Calculated properties

compound; symmetry; system; experiment; method; remark; mean atomic volume [A^3/atom]
Ru6Al4SiGe; C2/m; -; -; r2SCAN meta-GGA; -; 13.1
Hf₃Zr₃GeSi₂; P6̄2m; +0.5% biaxial strain in the (11-20) plane; -; DFT (PBEsol); -; 19.2
HfCrPt₆; P4/mmm; -; -; DFT (PBEsol); -; 15.1
C₉H₃BCl₄F₂N₂; P1̄; at 3 GPa; C9H3BCl4F2N2 (P-1) at ambient pressure: volume = 13.74 Å³/atom (90 K, diffraction); rVV10; -; 11.6
Mo₃S₂Se₄; Cm; +2.25% biaxial strain in the (001) plane; -; r2SCAN+D3(BJ); -; 20.3
SnTa2Se4; C2/m; -; -; PET-OMat-S (machine-learned potential); -; 23.4
C₂H₇NS; Cc; at 1.5 GPa; C2H7NS (Cc) at ambient pressure: volume = 9.54 Å³/atom (193 K, diffraction); PET-OMat-S+D3(BJ) (machine-learned potential); -; 8.6
BaPbHgO₂Cl₂; Cm; -; -; DFT (PBEsol); -; 22.8
UPO; P4/nmm; -; -; HSE06 hybrid DFT; doubtful; 15.3
PdNiAuIn; Pmmm; -; -; r2SCAN meta-GGA; -; 15.6
Sc₂PdSb₃; P4̄m2; -1.5% biaxial strain in the (001) plane; -; DFT (PBEsol); -; 21.7
In₄Sn₄SbP₃; P4̄3m; -; -; BEEF-vdW; -; 30.4
PtCu3; P4/nmm; -; -; MEAM (force field); -; 12.7
tetragonal zircon bismuth orthovanadate; I4₁/amd; -1.2% biaxial strain in the (001) plane; unstrained BiVO4 (I41/amd): volume = 14.63 Å³/atom (diffraction); DFT (PBEsol); -; 14.0
MnV₄Co₂Pd; I4/mmm; -; -; DFT (PBEsol); -; 12.3
Ti3Si; Pm-3n; -; -; DFT (PBEsol); -; 15.1
Cs₂InBiI₆; R3; -; -; SevenNet-0 (machine-learned potential); doubtful: it relaxed to a cell whose proportions differ from the given one's by over 8%; 51.6
gold trichloride; P2₁/c; at 2 GPa; AuCl3 (P21/c) at ambient pressure: volume = 26.81 Å³/atom (diffraction); PET-MAD-S 1.6+D3(BJ) (machine-learned potential); -; 23.1
ScAlBr₆; Fm3̄m; -; -; HSE06 hybrid DFT; -; 33.8
CrFeH; Pmma; -0.75% biaxial strain in the (100) plane; -; optB88-vdW; -; 7.8
tetragonal rutile stannic oxide; -; -; volume = 11.92 Å³/atom (diffraction); DFT (PBEsol); -; 12.1
WPtNi₂Al₄; R3m; +2.25% uniaxial strain along [11-20]; -; r2SCAN meta-GGA; -; 13.4
Pd2Se3; R-3m; at 3 GPa; -; r2SCAN+rVV10; -; 18.3
bismuth monotelluride; P6₃/mmc; -; BiTe (P-3m1): volume = 33.94 Å³/atom (diffraction); PET-OMAD-S (machine-learned potential); -; 31.6